First-principles data

GaB4NP4 (R3m, #160); DFT-HSE06; average volume per atom 11.9 A^3/atom
Am2O2BrCl (P4mm, #99), +3% biaxial strain in the (100) plane; DFT-PBEsol; average volume per atom 19.0 A^3/atom
Ta5MoSi2 (P-4m2, #115); DFT-PBEsol; average volume per atom 16.0 A^3/atom
HfPt6Al (Amm2); DFT-PBEsol; average volume per atom 15.2 A^3/atom
FePt4Pd (P4/mmm, #123), spins parallel; DFT (LDA); average volume per atom 14.1 A^3/atom
CaCoSb2 (P4/nmm, #129), at 6 GPa; MACE-MPA-0 (machine-learned potential); average volume per atom 21.4 A^3/atom
Cs4ZnCdSb2H2 (Pm, #6), +0.5% uniaxial strain along [001]; DFT-PBEsol; average volume per atom 36.0 A^3/atom
HfPdCu (I4mm, #107); DFT-r2SCAN; average volume per atom 15.9 A^3/atom
CaCoCuSi2 (I-4m2, #119); DFT-PBEsol; average volume per atom 15.1 A^3/atom
NbC (P-6m2, #187); DFT-r2SCAN; average volume per atom 11.6 A^3/atom; vs measured: NbC (Fm-3m): volume 11.16 Å³/atom (diffraction)
Sc6NiZn5 (Immm); DFT-PBEsol; average volume per atom 17.5 A^3/atom
Na2CuSbS4 (Amm2, #38), -3% biaxial strain in the (001) plane; MACE-MPA-0 (machine-learned potential) (remark: doubtful: it relaxed to a cell whose proportions differ from the given one's by over 8%); average volume per atom 25.6 A^3/atom